We ran HSE06 on cubic perovskite calcium metastannate (Pm3̄m, no. 221) and found that its theoretical smallest direct gap is 4.568 eV.
We ran PBEsol on PdPtNi₂ (P4/mmm, no. 123) and found that its mean atomic volume is 13 A^3/atom.
When CdSnZn₂Te₄ (C2/m, no. 12) is calculated with r2SCAN+SOC, the N(E) within ~0.2 eV of EF is 0.148 states/eV per atom.
When Ag₂HgGeSe₂Te₂ (Fmm2, no. 42) is calculated with LDA, the mean atomic volume is 28 A^3/atom.
When Ag₂TeI₄ (I4/m, no. 87) (+1.6% biaxial strain parallel to (100), zero out-of-plane strain) is calculated with MACE-MPA-0 (machine-learned potential), the lowest optical phonon frequency at Γ (imaginary shown as negative) is 30.24 cm⁻¹.
When NaMg4As3 (R-3m) is calculated with PBEsol, the E_f is -0.6 eV per atom.
When Lu₃BiSb₂O₆ (C2/m, no. 12) is calculated with PBEsol, the highest Γ-point phonon frequency of the simulation cell is 562.0 cm⁻¹.
We ran HSE06 on HgP₂ (Pna2₁, no. 33) and found that its theoretical bandgap is 1.9 eV.
We ran r²SCAN on SnAgIn (P4/nmm, no. 129) and found that its ρλ along the c-axis is 24.01 10⁻¹⁶ Ω m².
When AlBP₂ (P3m1, no. 156) (at 5 GPa) is calculated with PBEsol, the mean atomic volume is 15 A^3/atom.
We ran r²SCAN on barium triselenide (Pc, no. 7) (remark: doubtful: it relaxed to a cell whose proportions differ from the given one's by over 8%) and found that its mh* (harmonic average over directions) is 0.705 m_e, its shear modulus (VRH average) is 6.65 GPa, its E_VRH is 18.35 GPa, its ν_VRH is 0.380 and its longitudinal acoustic velocity (polycrystalline average) is 2.680 km/s.
When InAuNiSn (P3m1, no. 156) is calculated with HSE06, the lowest optical phonon frequency at Γ (imaginary shown as negative) is 98.66 cm⁻¹.
We ran TM on WRuCu₂ (Amm2, no. 38) and found that its N(E) within ~0.2 eV of EF is 0.665 states/eV per atom.
We ran r²SCAN on wurtzite boron nitride ((112̄0) biaxial strain, ε = -1%) (remark: without LO-TO splitting) and found that its highest phonon wavenumber at q = 0 (without LO–TO splitting) is 1156 cm⁻¹. Measurements on unstrained BN (hexagonal, AA' stacking, P63/mmc) find a highest zone-centre phonon of 1367 cm⁻¹ (infrared spectroscopy).
We ran SevenNet-0 (machine-learned potential) on SrHfF₆ (R3̄m, no. 166) and found that its mean atomic volume is 15 A^3/atom. Measurements on SrHfF6 (P21/c) find a volume of 15.94 Å³/atom (293 K, diffraction).
When HfPtPd₂ (P4/mmm, no. 123) is calculated with r²SCAN, the N(E) within ~0.2 eV of EF is 0.153 states/eV per atom, the mean carrier speed at the Fermi energy is 3.944 10⁵ m/s, the shear modulus (VRH average) is 100.4 GPa, the E_VRH is 261.1 GPa, the elastic stiffness coefficient c11 is 320.6 GPa and the elastic stiffness coefficient c12 is 181.1 GPa.
We ran MACE-MPA-0 (machine-learned potential) on KRb₃Cl₄F₄ (Amm2, no. 38) (strained +1.8% in shear between [001] and [100]) and found that its lowest optical phonon frequency at Γ (imaginary shown as negative) is 51.79 cm⁻¹.
We ran WC on LiHfPtTl (F-43m) and found that its E_f is -0.6 eV per atom.
When LaMn₂Ge₂N (Cmmm, no. 65) ((001) biaxial strain, ε = +2%) is calculated with PBEsol+DMFT, the maximum long-time d-shell magnetic moment in the paramagnetic phase is 2.601 μ_B and the largest instantaneous d-shell moment m_inst is 2.985 μ_B.
We ran HSE06 on Ti6NbMo2Ni3 (Cmmm) and found that its N(E) within ~0.4 eV of EF is 0.706 states/eV per atom and its E_mix (ref. Ti₂NbNi and Ti₂MoNi, both P4/mmm) is 16.74 meV atom⁻¹.
We ran PBEsol on TaV₄CN₄ (P3m1, no. 156) and found that its lowest optical phonon frequency at Γ (imaginary shown as negative) is 116.3 cm⁻¹, its phonon contribution to the basal-plane electrical resistivity at 300 K is 22.48 micro-ohm cm, its phonon-induced electrical resistivity in the c direction at 300 K is 164.2 micro-ohm cm, its EPC constant λ is 0.252 and its mean free path of electrons at 300 K is 5.926 nm.
When Pt4NiAu (P4/mmm) is calculated with HSE06, the theoretical bandgap is 0.0 eV.
We ran PET-OMat-S (machine-learned potential) on SnSiGe₂ (Pmn2₁, no. 31) and found that its mean atomic volume is 26 A^3/atom.
When cubic monocalcium silicate perovskite is calculated with r2SCAN+D3(BJ), the theoretical bandgap is 5.0 eV.
We ran PET-OMAD-S (machine-learned potential) on YIn₄GaN₆ (C2/m, no. 12) and found that its mean atomic volume is 12 A^3/atom.
We ran optB88-vdW on Sc₂Ni₂Sn (Immm, no. 71) and found that its N(E) within ~0.2 eV of EF is 0.692 states/eV per atom.
We ran r²SCAN on BaMgTeSe (Pm, no. 6) (remark: doubtful) and found that its conduction-band effective mass is 0.54 m_e.
When HfTi₂Ru₃Al₆ (Imm2, no. 44) is calculated with PBEsol+DMFT, the maximum long-time d-shell magnetic moment in the paramagnetic phase is 0.012 μ_B and the largest instantaneous d-shell moment m_inst is 1.611 μ_B.
When ScAl₅N₆ (P3m1, no. 156) is calculated with r²SCAN, the mean atomic volume is 11 A^3/atom.
When CaCu2S2 (P-3m1) is calculated with HSE06, the mean atomic volume is 17 A^3/atom.
When Ba₂CdWO₆ (I4/m, no. 87) is calculated with r²SCAN, the mean atomic volume is 15 A^3/atom.
When V₃Se₂ (I4/mmm, no. 139) is calculated with PBEsol+DMFT, the maximum long-time d-shell magnetic moment in the paramagnetic phase is 0.247 μ_B, the largest instantaneous d-shell moment m_inst is 1.900 μ_B and the ratio of the quasiparticle effective mass to the band mass is 1.298.